intermetallic Au<sub>4</sub>Ag<sub>3</sub>In<sub>2</sub>, (001) surface slab, ~8 Å thick, indexed on the ordered crystal's axes
functional: PBEsol
lattice constant a: 4.099 Å
b-axis lattice constant: 9.219 Å
avg. NN distance r<sub>NN</sub>: 2.789 Å
separation of the outermost nuclei along the surface normal: 7.116 Å

scheelite-type LuVO4 (I41/a), Ag substituting for Lu, 1 in 8
functional: r2SCAN
lattice constant a: 4.968 Å
c: 11.06 Å
mean dopant-site bond length (CN = 8): 2.389 Å
relative change in volume per atom: 0.490 %

PtSeTe (P2<sub>1</sub>/m, monoclinic), point defect P<sub>Te</sub>, P doping level: 12.5%
functional: PBEsol
lattice constant a: 4.987 Å
b-axis lattice constant: 3.885 Å
c: 6.711 Å
mean dopant-site bond length (CN = 3): 2.418 Å
relative change in volume per atom: -1.948 %

intermetallic WFe<sub>4</sub>Al (F-43m, cubic)
functional: r2SCAN
lattice constant a: 6.715 Å

Mg5ZnO6 (R32), Cd substituting for Zn, 1 in 4
functional: r2SCAN
lattice constant a: 6.057 Å
c: 12.71 Å
mean dopant-site bond length (CN = 5): 2.201 Å
relative change in volume per atom: 1.581 %

intermetallic Mn<sub>3</sub>Co<sub>4</sub>Al (I4/mmm, tetragonal)
functional: r2SCAN
lattice constant a: 4.001 Å
c: 11.38 Å

AgC<sub>4</sub>N<sub>3</sub> (Ima2, orthorhombic)
functional: HSE06+D3
lattice constant a: 7.895 Å
b-axis lattice constant: 10.26 Å
c: 6.358 Å
D<sub>calc</sub>: 2.552 g/cm3
avg. NN distance r<sub>NN</sub>: 1.310 Å
average bond length from Ag to its 3 closest atoms: 2.205 Å
experiment: a = 8.064, b = 9.777, c = 6.279 Å (single crystal, 100 K, single-crystal X-ray diffraction, on the paper's own axes)

strontium magnesium hydride SrMgH<sub>4</sub> (Cmc2<sub>1</sub>, orthorhombic), point defect La<sub>Sr</sub>, 1 of 8 replaced
functional: PBEsol
lattice constant a: 3.900 Å
b-axis lattice constant: 13.10 Å
c: 5.610 Å
mean dopant-site bond length (CN = 10): 2.441 Å
relative change in volume per atom: -0.841 %

chalcopyrite CdSiAs<sub>2</sub> (I-42d, tetragonal), point defect Sb<sub>Cd</sub>, 1 of 8 replaced
functional: r2SCAN
lattice constant a: 6.025 Å
c: 10.74 Å
mean dopant-site bond length (CN = 4): 2.778 Å
relative change in volume per atom: 1.655 %

Ga<sub>6</sub>AlN<sub>2</sub>P<sub>5</sub> (Cm, monoclinic)
functional: r2SCAN
lattice constant a: 12.10 Å
b-axis lattice constant: 3.685 Å
c: 10.92 Å

bismuth niobium oxide BiNbO<sub>4</sub> (C2/c, monoclinic), point defect W<sub>Nb</sub>, 1 of 4 replaced
functional: r2SCAN
lattice constant a: 7.152 Å
b-axis lattice constant: 11.24 Å
c: 5.067 Å
mean dopant-site bond length (CN = 4): 1.889 Å
relative change in volume per atom: 0.018 %

Pt<sub>4</sub>S<sub>2</sub>Se<sub>3</sub>Te<sub>3</sub>, point defect Br<sub>Te</sub> (site 1 of 3) in a sheet, 1 of 6 replaced
functional: r2SCAN+D3(BJ)
lattice constant a: 3.732 Å
b-axis lattice constant: 6.475 Å
separation of the outermost nuclei along the surface normal: 8.480 Å
mean dopant-site bond length (CN = 3): 2.724 Å
relative variation of the area per atom: -1.606 %